Within HSE12s, Hf₂RuAu₆ (001) (C2/m) (12.4 Å slab) is found to have a calculated bandgap of 0.00 eV.
The (100) surface of Ti3GaAl2 (C2/m) (12.6 Å film) was studied in r2SCAN, where its electronic density of states near the Fermi level (within about 0.2 eV) equals 0.981 states/eV per atom.
The (110) surface of CaScSe2 (P4/mmm) (8.4 Å film) was studied in PBEsol, where its electronic density of states near the Fermi level (within about 0.2 eV) equals 0.341 states/eV per atom.
Hg₈SeS₃Te₄ (C2) was studied in LDA, where its E_f equals -0.22 eV/atom.
A neutral Ge vacancy (V(Ge)) in Ba₅Ge₂Bi (I4/mcm) (calculated in a cell of 32 atoms) was studied in HSE06, where its electronic density of states near the Fermi level (within about 0.4 eV) equals 0.453 states/eV per atom.
Co₂NiGa₃ (P-3m1) was studied in SevenNet-0 (machine-learned potential), where its minimum optical phonon frequency ω_min at the Γ point (imaginary modes negative) equals 65.16 cm^-1.
A neutral In antisite on the Ir site (In(Ir)) in Ti₂Ir₂In (P4/mbm) (calculated in a cell of 40 atoms) was studied in r2SCAN, where its electronic density of states near the Fermi level (within about 0.4 eV) equals 0.524 states/eV per atom.
Within AM05, Ca₂PbSnO₆ (010) (P2₁/c) (5.8 Å slab) (remark: doubtful: it includes the strain energy of another functional's geometry) is found to have a surface energy γ of 1.05 J m⁻².
Hf₄ZrC₂N₃ (I4mm) was studied in PBEsol, where its bulk modulus K equals 265 GPa.
Al substituting for Ge (Al(Ge)) in alpha-ThSi2-type LaGe₂ (1 in every 20 substituted) was studied in r2SCAN+SOC, where its electronic density of states near the Fermi level (within about 0.4 eV) equals 0.434 states/eV per atom.
Ni₂MnIn (Fm-3m) was studied in PBEsol, where its electronic density of states near the Fermi level (within about 0.2 eV) equals 0.672 states/eV per atom, its average electron speed at the Fermi level equals 4.646 10⁵ m/s, its degree of spin polarisation around EF equals -32.52 % and its maximum spin magnetic moment on a single atom equals 3.463 μ_B. When it is measured, the ordered moment is 3.7 μB (for Mn, 15 K, XMCD).
Within HSE06, Pt2Pd13 (P-1) is found to have an electronic density of states near the Fermi level (within about 0.4 eV) of 1.309 states/eV per atom.
Ti₆CuTe₂ (P-62m) was studied in SG4, where its E_f equals -0.43 eV/atom.
Sc6Sn2O (P-3m1) was studied in SCAN, where its electronic density of states near the Fermi level (within about 0.4 eV) equals 1.040 states/eV per atom.
Zn substituting for Ni (Zn(Ni)) (site 3 of 4) in Fe₃Co₂Ni₇ (Pm) (1 in every 14 substituted) was studied in PBEsol, where its a-axis lattice constant equals 4.950 Å, its lattice parameter b equals 3.486 Å, its lattice constant c equals 7.800 Å, its mean distance between the dopant and its 12 nearest neighbours equals 2.500 Å and its volume change per atom equals 0.875 %.
Within PBEsol, Ag₈Al₃ (C2/m) (remark: without LO-TO splitting) is found to have a maximum zone-center phonon frequency (no LO-TO splitting) of 239 cm^-1.
A (0001) film of FeCo4 (about 8 Å thick ({111} on the underlying cubic axes), with Mn for the outermost Co) was studied in PBEsol, where its average distance from each atom to its closest neighbor equals 2.363 Å, its thickness t measured between outermost atomic centres equals 7.371 Å and its nearest-neighbor distance between a substituted site and the rest of the film equals 2.507 Å.
Cs substituting for K (Cs(K)) in rinneite (K₃NaFeCl₆) (1 in every 12 substituted) was studied in HSE06, where its net spin magnetisation per cell equals 16 μ_B and its maximum spin magnetic moment on a single atom equals 3.696 μ_B.
Within PBEsol+DMFT, NiSn₂ (Fm-3m) is found to have a largest persistent d-electron local moment in the paramagnet of 0.042 μ_B, a maximum short-time (τ = 0) d-shell moment of 0.957 μ_B and a quasiparticle mass enhancement of 1.135.
Within sX-LDA, the (11-20) surface of LiCaGaF6 (P312) (5.1 Å film) is found to have a calculated bandgap of 7.68 eV.
A neutral In vacancy (site 4 of 4) in In9Sn2Bi (P4/mmm) (24-atom cell, from the pure elements) was studied in LDA (remark: doubtful: it includes the strain energy of another functional's geometry), where its defect formation enthalpy ΔHf equals 0.46 eV.
S substituting for Se (site 1 of 3) in MgCu2SiSe4 (Pmn21) (1 in 16) was studied in vdW-DF-cx (remark: doubtful: it includes the strain energy of another functional's geometry), where its substitutional energy equals -0.68 eV.
Within r2SCAN, InBNP (010) (Cm) (6.0 Å slab) is found to have an average distance from each atom to its closest neighbor of 1.725 Å, a separation of the film's two opposite outermost atomic planes of 5.679 Å and a shortest interatomic distance of 1.313 Å.
Within r2SCAN, SnBiSe₃ (P2₁/m) is found to have an E_f of -0.37 eV/atom.